Calculated properties

We ran PBE on SiC7 [P-43m] ((001) biaxial strain, ε = +1.6%) and found that its calculated energy gap is 2.29 eV. We ran r²SCAN+rVV10 on PtHfS4 [C2/m] and found that its calculated energy gap is 0.77 eV. We ran r²SCAN+rVV10 on cubic perovskite ScLaO3 [Pm-3m] and found that its calculated energy gap is 3.22 eV. When ScLaO3 (Pnma) is measured, the band gap is 6.0 eV (onset of optical conductivity). When a two-dimensional crystal of As2Te3 is calculated with PBEsol+D3, the calculated energy gap is 0.75 eV. We ran PBE+D3(BJ) on ordered AlP0.5As0.5 [R3m] and found that its calculated energy gap is 1.44 eV. When CdLa2Ba2O6 [I4/mmm] is calculated with PBEsol, the calculated energy gap is 0.00 eV. When AlScMgO4 [R3m] ((0001) biaxial strain, ε = +1.5%) is calculated with LDA (VWN), the calculated energy gap is 3.96 eV. When Al2InScO6 [R3] (constrained to the ScTiAl2O6 lattice) is calculated with PBEsol, the calculated energy gap is 3.62 eV.